Calculated properties

compound  symmetry  system  method  V/N [Å3/atom]  experiment
MgHgSn2As4  I-4  -  HSEsol  27.2  -
SrSn4  I4/mmm  -  r2SCAN+rVV10  31.0  SrSn4 (Cmcm): volume 28.32 Å³/atom (293 K, diffraction)
Lu3Zn2Ga  P4/mmm  -  r2SCAN+D3(BJ)-ATM  20.5  -
SiO2  P2_1/c  -  DFT-HSE06  15.2  SiO2 (P3121): volume 12.62 Å³/atom (diffraction)
Ba2AlBiO6  Fm-3m  -  DFT (LDA)  13.0  -
Cs4Na2Li2Te3Se  Fmm2  -  DFT-PBEsol  35.2  -
BiSb3P4O4  P1  -  r2SCAN+D3(BJ)  20.5  -
ZrAu2Al  Immm  -  DFT-r2SCAN  18.1  -
Ta3Cr  P4/mmm  biaxial ε_∥ = -1%, (100) plane  PET-OMat-S (machine-learned potential)  16.5  -
In5Ga2Sb3As4  R3m  -3.6% uniaxial strain along [0001]  BEEF-vdW  30.9  -
WMnFeAl  F-43m  biaxial ε_∥ = +2%, (001) plane  DFT-PBEsol  12.5  -
GeSH2  Cm  -  rev-vdW-DF2  19.7  -
B3AlP3As  Amm2  at 1.5 GPa  DFT-PBEsol  14.0  -
AuCuGa2TeSe3  Cm  -  DFT-r2SCAN  24.5  -
Cs2V2TeSSe4  P1  -  r2SCAN0  32.0  -
Li2CuVS3Se  Cm  -  AM05  24.4  -